Within DFT (LDA), Mg4SiGe (P4/mmm) is found to have a calculated largest gap near EF of 0.230 eV and a calculated highest occupied to lowest unoccupied eigenvalue gap of 0.230 eV.

A 2D sheet of β-GaSe (No. 194) (4 layers) was studied in HSE06@PBE, where its ionization potential (IP) equals 5.61 eV. As measured, GaSe (phase not stated) has an ionisation energy of 5.4 eV.

Within DFT (PBE), SnSi2O6 (No. 15) is found to have an a of 9.851 Å, a unit-cell parameter b of 9.020 Å, a cell parameter along the c axis of 5.431 Å, a density of 3.956 g/cc, an average nearest-neighbor distance of 1.683 Å and a ∠(a, c) of the conventional cell of 109.5 degrees.

TiTaC2 (R-3m) was studied in DFT (PBEsol), where its formation enthalpy equals -0.85 eV per atom.

Substitutional arsenic in Si (No. 141) (under -0.8% of biaxial strain in the (001) plane, 1 in 32) was studied in mBJ, where its calculated largest gap near EF equals 1.097 eV and its calculated highest occupied to lowest unoccupied eigenvalue gap equals 0.000 eV. In experiments on undoped Si (Fd-3m), the band gap is 1.1 eV (bulk).

Within DFT (PBEsol), a substitutional arsenic impurity at the germanium site (site 1 of 12) in Ge3C (No. 8) (1 in 36) (remark: doubtful: it relaxed to a cell whose proportions differ from the given one's by over 8%) is found to have a substitution energy E_sub of 0.90 eV.

The (100) surface of ThCu2Ge2 (I4/mmm) (8.3 Å film) was studied in DFT (PBEsol), where its calculated band gap Eg equals 0.00 eV.

Ru (No. 225) was studied in DFT (PBEsol), where its atomic volume equals 13.4 Å³/atom. Experimentally, Ru (P63/mmc) has a volume of 13.55 Å³/atom (diffraction).

A (10-10)-oriented surface of Re2C (No. 194) (7.4 Å film) was studied in DFT (PBEsol), where its average DOS within approximately ±0.2 eV of the Fermi level equals 0.594 states/eV per atom.

Co2GaAl (No. 123) was studied in DFT (LDA), where its average DOS within approximately ±0.2 eV of the Fermi level equals 0.555 states/eV per atom and its mean Fermi velocity ⟨vF⟩ equals 2.542 10⁵ m/s.

Within DFT (PBEsol), a (010)-oriented surface of LiCo2GaO4 (No. 12) (4.2 Å film) is found to have a vacuum work function of 4.22 eV.

A (11-20)-oriented surface of hexagonal ZnTe (No. 186) (6.4 Å film) was studied in AM05, where its calculated band gap Eg equals 2.33 eV. In the lab, ZnTe (P63mc) shows an optical gap of 3.13 eV (nanostructure, 1.5 nm, (11-20) face, UV-Vis absorption).

A (100)-oriented surface of TiVO4 (No. 65) (13.0 Å film) was studied in PET-OMat-S (machine-learned potential), where its specific surface energy equals 0.28 J/m^2.

Be3LaYAs4 (P-6m2) was studied in WC, where its incompressibility equals 70 GPa.

The neutral sulfur vacancy (site 3 of 4) in MoSTe (No. 156) (36-atom cell) was studied in rVV10, where its total spin moment per cell equals 1.948 Bohr magnetons and its largest local magnetic moment (spin contribution) equals 0.404 Bohr magnetons.

A slab model of the (111) surface of CdF2 (about 10 Å thick, with Cl for the outermost F) was studied in HSE06@PBE, where its calculated minimum vertical band gap equals 4.135 eV.